Simulation summary

| formula | symmetry | case | functional | remark | result | experimental value |
|---|---|---|---|---|---|---|
| CaGeTe2 | P4/mmm | - | DFT-HSE06 | - | cell volume per atom 29.7 Å³ per atom | - |
| B2AsBi | R3m | -2% uniaxial strain along [11-20] | PET-MAD-S 1.6+D3(BJ) (machine-learned potential) | - | E_strain 4.538 meV per atom; stress along the uniaxial loading direction (positive for tension) -4.346 GPa | - |
| CoPt3Hf4 | Pm | - | DFT-r2SCAN | - | D_calc 15.71 g cm⁻³; ⟨dNN⟩ 2.682 Å; a-axis length 5.357 Å; lattice parameter b 4.215 Å; c-axis lattice parameter 6.689 Å; β (conventional cell) 108.1 deg | - |
| LiMgCoPb | F-43m | on the lattice of LiMgPtPb | DFT (LDA) | - | average DOS within approximately ±0.2 eV of the Fermi level 0.850 states/eV per atom; ⟨vF⟩ 3.422 10⁵ m/s; spin polarization ratio near the Fermi energy -42.71 %; maximum atom-resolved spin moment 0.728 Bohr magnetons | - |
| Ga4PAsSb2 | Amm2 | - | sX-LDA | - | calculated direct band gap 0.342 eV; median optical transition energy 3.774 eV | - |
| Mn3Pb3Se5Te | P3m1 | - | MS0 | - | maximum atom-resolved spin moment 4.523 Bohr magnetons | - |
| BiNi2F9 | P321 | - | optB88-vdW | - | net spin moment 0.17 Bohr magnetons per atom | - |
| Au2InBi | Pmmm | - | DFT-PBEsol | - | D_calc 12.55 g cm⁻³; ⟨dNN⟩ 2.870 Å; a-axis length 4.026 Å; lattice parameter b 4.092 Å; c-axis lattice parameter 5.763 Å; average Au-site bond length (10 nearest neighbors) 3.343 Å | - |
| BiAgCs2Cl6 double perovskite | - | -2.25% biaxial strain in the (001) plane | evGW@r2SCAN | - | calculated energy gap 3.81 eV | unstrained BiAgCs2Cl6 (cubic double perovskite, Fm-3m): band gap 2.77 eV (powder, optical absorption) |
| La2FeCdO6 | R-3 | - | PET-OMat-S (machine-learned potential) | without LO-TO splitting | highest optical phonon frequency at Γ 570 cm⁻¹ | - |
| rutile VO2 | P4_2/mnm | -3% uniaxial strain along [110] | DFT-PBEsol | - | cell volume per atom 9.5 Å³ per atom | unstrained VO2 (P42/mnm): volume 9.77 Å³/atom (diffraction) |
| GeSbTe3 | R3m | - | r2SCAN+rVV10 | - | average DOS within approximately ±0.2 eV of the Fermi level 0.466 states/eV per atom | - |
| cubic perovskite TlNiF3 | Pm-3m | - | DFT (LDA) | not the ground state | net spin moment 0.39 Bohr magnetons per atom | TlNiF3 (6H, P63/mmc): saturation moment per atom 0.084 μB (77 K) |
| Ru2PtMn | Pmmm | - | DFT-HSE06 | - | calculated energy gap 0.00 eV | - |
| TeSe3O | P1 | - | DFT-PBEsol | - | cell volume per atom 23.9 Å³ per atom | - |
| Ni4Pt2FeMn | Pmm2 | -0.8% biaxial strain in the (001) plane | BEEF-vdW | - | net spin moment 1.23 Bohr magnetons per atom | - |